Calculated properties

Within r²SCAN, monoclinic ordered K1.5Rb0.5SnAs2 [Cm] is found to have a highest Gamma-point phonon wavenumber of the calculated cell of 233.4 1/cm.
BaPtZnIn [R3m] (+1.5% uniaxial strain along [0001], other dimensions held) was studied in GGA-PBEsol, where its density of states N(E) averaged over approximately E_F ± 0.2 eV equals 0.494 states/eV per atom, its mean magnitude of the group velocity on the Fermi surface equals 4.797 10⁵ m/s, its strain energy E_s equals 1.062 meV/atom and its uniaxial tensile stress (negative in compression) equals 0.968 GPa.
rhombohedral Y2SeH4 [R-3m] was studied in r²SCAN, where its hole effective mass m_h* harmonically averaged over directions equals 0.149 m_0.
Within PET-OMAD-S (machine-learned potential), orthorhombic ordered Hg0.75Mg0.25S0.5Se0.5 [Cmm2] (remark: without LO-TO splitting) is found to have a highest Γ-point phonon frequency of 329 1/cm.
trigonal silicon carbide [P3m1] (ε_[11-20] = -3%, uniaxial) was studied in non-SCC DFTB (tight binding), where its volume equals 10.3 A^3/atom. When unstrained SiC (24-layer polytype, R3m) is measured, the volume is 10.37 Å³/atom (diffraction).
Within r²SCAN, monoclinic Cd2CuInSe4 [Cm] is found to have a D_calc of 5.596 g/cm^3, a ⟨d_NN⟩ of 2.529 Å, a unit cell dimension a of 15.67 Å, a cell length b of 4.220 Å, a unit-cell parameter c of 7.292 Å and a ∠(a, c) of the conventional cell of 117.7 °.
In2Al3As3P2 [Imm2] was studied in PET-OMat-S (machine-learned potential), where its volume equals 24.6 A^3/atom.
Within r²SCAN+rVV10, rhombohedral ordered In0.6Al0.4P0.8Sb0.2 [R3m] (remark: doubtful: the gap is so narrow that the bands may be crossed or inverted) is found to have a theoretical E_g^dir of 0.085 eV.
Within HISS, monoclinic ordered ZnSnAs0.5Sb1.5 [C2] is found to have a theoretical bandgap energy of 0.78 eV.
Within GGA-PBEsol, tetragonal WRh2Al [P4/mmm] is found to have a unit cell dimension a of 2.811 Å, a unit-cell parameter c of 6.973 Å, a D_calc of 12.55 g/cm^3 and a ⟨d_NN⟩ of 2.605 Å.
WSe2 [P63mc] was studied in PET-OMat-S+D3(BJ) (machine-learned potential), where its volume equals 20.0 A^3/atom. Experimentally, WSe2 (P63/mmc) has a volume of 20.26 Å³/atom (diffraction).
Within HSE, tetragonal tungsten trioxide [P-421m] (remark: without LO-TO splitting) is found to have a highest Γ-point phonon frequency of 1082 1/cm.
Within SevenNet-0 (machine-learned potential), tetragonal YZnSn2 [P4/nmm] (remark: without LO-TO splitting) is found to have a highest Γ-point phonon frequency of 143 1/cm.
Within HSEsol, cubic NaCdAs [F-43m] (remark: doubtful: the gap is so narrow that the bands may be inverted) is found to have a hole effective mass m_h* harmonically averaged over directions of 0.053 m_0.
orthorhombic Rh3PtAl4 [Pmmm] (at 1.5 GPa) was studied in r²SCAN, where its unit cell dimension a equals 3.186 Å, its cell length b equals 4.107 Å, its unit-cell parameter c equals 8.211 Å, its D_calc equals 9.456 g/cm^3, its ⟨d_NN⟩ equals 2.580 Å and its shortest center-to-vertex distance in the Al coordination polyhedron equals 2.563 Å.
Within HSEsol, rhombohedral ordered Sn0.4Ge0.6S0.4Se0.6 [R3m] (-2.25% strain along [0001], no Poisson relaxation) is found to have a theoretical bandgap energy of 0.34 eV.
vacancy-ordered double perovskite Cs2ZrBr6 [Fm-3m] was studied in r²SCAN+rVV10, where its volume equals 35.0 A^3/atom.
Cs2Pd3Se4 [Fmmm] was studied in GGA-PBEsol, where its theoretical bandgap energy equals 1.01 eV.
Within HSEsol, hexagonal CaZnSi [P63/mmc] is found to have a theoretical bandgap energy of 0.00 eV.
Within HSE, tetragonal Sr3AsFBr2 [P4/mmm] is found to have a lowest q = 0 optical phonon frequency ν_opt (minus sign if imaginary) of -157.5 1/cm.
Within sX-LDA, monoclinic Ca3AlGa2Si2NbO14 [C2] (ε_[100] = +0.5%, uniaxial) is found to have a theoretical E_g^dir of 5.375 eV.
Ag2CdSnS2Se2 [Fmm2] was studied in PET-OMAD-S (machine-learned potential), where its volume equals 25.4 A^3/atom.
Within r²SCAN, orthorhombic MgZrTiO5 [Cmc21] (at 8 GPa) is found to have a unit cell dimension a of 3.826 Å, a cell length b of 9.924 Å, a unit-cell parameter c of 9.988 Å, a D_calc of 4.263 g/cm^3, a ⟨d_NN⟩ of 1.923 Å and a shortest center-to-vertex distance in the Ti coordination polyhedron of 1.796 Å.
monoclinic ordered Zr0.5Ti0.5Te2 [C2/m] (ε_[100] = +1.2%, uniaxial) was studied in rVV10, where its longest Zr–neighbour distance in the first coordination sphere equals 2.915 Å and its mean ε_trans equals -0.264 %.